Compound; Space group; System; experimental value; Theory; Remark; Result
ordered Zr0.75Hf0.25O2; I-42m; -; -; HSE06; -; computed direct gap Eg,dir 5.882 eV
Mg3NSb; Pm-3m; at 6 GPa; Mg3NSb (Pm-3m): smallest direct gap = 1.3 eV (film, 295 K, optical absorption onset); GW (G0W0@PBE); -; computed direct gap Eg,dir 1.383 eV
ordered Mg0.25Cd0.75Se; P-43m; -; -; r2SCAN+D3(BJ)-ATM; -; highest Γ-point phonon frequency of the simulation cell 281.3 cm⁻¹
Ru2Al3; P-3m1; -; -; LDA; -; electronic density of states near the Fermi level (within about 0.2 eV) 0.378 states/eV per atom
GeBi4STe6; P-3m1; -; -; HSE06; doubtful: it includes the strain energy of another functional's geometry; E_f -0.23 eV atom⁻¹
ScZrNi2; Cmmm; -; -; r2SCAN; -; "unit-cell edge length a 6.357 Å; b 6.395 Å; c-axis lattice parameter 3.142 Å; ρ 6.591 g/cm³; average nearest-neighbor distance ⟨dNN⟩ 2.748 Å; average distance between Zr and its 14 nearest neighbours 2.930 Å"
rock-salt KF; -; +1.6% biaxial strain in the (111) plane, other dimensions held; unstrained KF (NaCl structure, Fm-3m): band gap = 11.0 eV (approximate value); PBEsol; -; computed bandgap energy 5.96 eV
SiCl4; I-42m; -; -; HSE06+D3; -; computed direct gap Eg,dir 7.491 eV
Ba2Mn2FeCoP4; C222; -; -; rev-vdW-DF2; -; electronic density of states near the Fermi level (within about 0.4 eV) 0.814 states/eV per atom
ordered W0.5Mo0.5C; P-6; -; -; MS-PBEl; -; E_f 0.20 eV atom⁻¹
TiMo2; Cmcm; -; -; EAM (force field); -; compression modulus 198 GPa
C49 HfGe2; -; -4.5% biaxial strain in the (010) plane, other dimensions held; -; PBEsol; -; "electronic density of states near the Fermi level (within about 0.2 eV) 0.274 states/eV per atom; energy relative to the unstrained structure 78.48 meV/atom; average in-plane stress (tensile positive) -18.05 GPa"